How well do first-principles methods describe perovskite KZnF3?

### Density
| source | value | notes |
|---|---|---|
| HSE06 | 3.95 g/cm³ | calculated |
| PBEsol | 4.03 g/cm³ | calculated |
| r2SCAN+rVV10 | 4.1 g/cm³ | calculated |
| r2SCAN | 4.05 g/cm³ | calculated |
| HSE06+D3 | 4.06 g/cm³ | calculated |
| expt. | 4.02 g/cm³ | perovskite |
| expt. | 4.024 g/cm³ | cubic perovskite, 295 K, X-ray density |

### Static dielectric constant
| source | value | notes |
|---|---|---|
| PBEsol | 9.579 | calculated |
| LDA | 9.34 | calculated |
| r2SCAN | 8.34 | calculated |
| revPBE+D3 | 9.67 | calculated |
| revPBE | 11.6 | calculated |
| PBE | 10.6 | calculated |
| r2SCAN0 | 7.98 | calculated |
| PBE0 | 9.29 | calculated |
| r2SCAN+D3 | 8.09 | calculated |
| B3LYP | 9.92 | calculated |
| r2SCAN+rVV10 | 7.99 | calculated |
| RPBE | 11.9 | calculated |
| r2SCANh | 8.18 | calculated |
| HSE06 | 9.32 | calculated |
| expt. | 8.85 | - |

### Longitudinal speed of sound
| source | value | notes |
|---|---|---|
| PET-OMat-S (machine-learned potential) | 5.47 km/s | calculated |
| PBE | 5.497 km/s | calculated |
| PBEsol | 5.681 km/s | calculated |
| PET-OMAD-S (machine-learned potential) | 5.577 km/s | calculated |
| WC | 5.635 km/s | calculated |
| r2SCAN | 5.84 km/s | calculated |
| LDA | 5.968 km/s | calculated |
| expt. | 5.733 km/s | perovskite, 295 K, Hill average of measured single-crystal constants, ultrasonic pulse |

### Shear modulus
| source | value | notes |
|---|---|---|
| optB88-vdW | 36.9 GPa | calculated |
| rVV10 | 35.3 GPa | calculated |
| PBE0 | 37.6 GPa | calculated |
| HSE06 | 37 GPa | calculated |
| LDA | 40.94 GPa | calculated |
| HSEsol | 40.4 GPa | calculated |
| MS2 | 38.2 GPa | calculated |
| BLYP | 31 GPa | calculated |
| PBEsol | 36.64 GPa | calculated |
| vdW-DF3-opt2 | 37 GPa | calculated |
| r2SCAN | 40 GPa | calculated |
| PBE | 32.9 GPa | calculated |
| PBE+D3 | 35 GPa | calculated |
| PET-OMat-S (machine-learned potential) | 32.42 GPa | calculated |
| expt. | 39.2 GPa | perovskite, 295 K, Hill average of measured single-crystal constants, ultrasonic pulse |

### C44
| source | value | notes |
|---|---|---|
| revPBE | 31 GPa | calculated |
| PBEsol | 33.02 GPa | calculated |
| rVV10 | 31.9 GPa | calculated |
| PBE0 | 35.9 GPa | calculated |
| HSEsol | 36.9 GPa | calculated |
| revTPSS | 32.9 GPa | calculated |
| r2SCAN0 | 39.1 GPa | calculated |
| SCAN | 35.4 GPa | calculated |
| r2SCAN | 36.9 GPa | calculated |
| PBE | 31.78 GPa | calculated |
| revPBE+D3 | 32.6 GPa | calculated |
| rev-vdW-DF2 | 33.7 GPa | calculated |
| HSE06 | 35.9 GPa | calculated |
| LDA | 34.57 GPa | calculated |
| expt. | 38.1 GPa | - |

### Transverse speed of sound
| source | value | notes |
|---|---|---|
| LDA | 3.105 km/s | calculated |
| PBEsol | 3.021 km/s | calculated |
| WC | 2.998 km/s | calculated |
| PBE | 2.945 km/s | calculated |
| PET-OMat-S (machine-learned potential) | 2.919 km/s | calculated |
| PET-OMAD-S (machine-learned potential) | 3.002 km/s | calculated |
| r2SCAN | 3.14 km/s | calculated |
| expt. | 3.121 km/s | cubic perovskite, 295 K, isotropic Hill average of measured single-crystal elastic constants, ultrasonic pulse |

### Bulk modulus
| source | value | notes |
|---|---|---|
| LAK | 87.9 GPa | calculated |
| BLYP | 66.5 GPa | calculated |
| r2SCAN+rVV10 | 88 GPa | calculated |
| PBEsol | 80.75 GPa | calculated |
| HSE06 | 77.5 GPa | calculated |
| AM05 | 74.8 GPa | calculated |
| r2SCAN+D4 | 86 GPa | calculated |
| PBE0 | 78.1 GPa | calculated |
| PET-OMAD-S (machine-learned potential) | 76.8 GPa | calculated |
| LDA | 95.7 GPa | calculated |
| SCAN | 89.3 GPa | calculated |
| PBE | 70 GPa | calculated |
| optB88-vdW | 78.5 GPa | calculated |
| r2SCAN | 84.7 GPa | calculated |
| expt. | 79.97 GPa | cubic perovskite, 295 K, adiabatic, from single-crystal elastic constants, ultrasonic pulse |

### Volume
| source | value | notes |
|---|---|---|
| r2SCAN+rVV10 | 13.06 Å³/atom | calculated |
| HSE06 | 13.57 Å³/atom | calculated |
| PBE | 14.02 Å³/atom | calculated |
| AFQMC on the volume (with the RPA's size correction) | 13.31 Å³/atom | calculated |
| r2SCANh | 13.16 Å³/atom | calculated |
| BEEF-vdW | 14.48 Å³/atom | calculated |
| RPBE | 14.75 Å³/atom | calculated |
| AFQMC | 13.33 Å³/atom | calculated |
| r2SCAN | 13.27 Å³/atom | calculated |
| PBE+D3(BJ) | 13.79 Å³/atom | calculated |
| PBEsol | 13.31 Å³/atom | calculated |
| optB86b-vdW | 13.53 Å³/atom | calculated |
| PBE0 | 13.54 Å³/atom | calculated |
| r2SCAN0 | 13.04 Å³/atom | calculated |
| expt. | 13.29 Å³/atom | diffraction |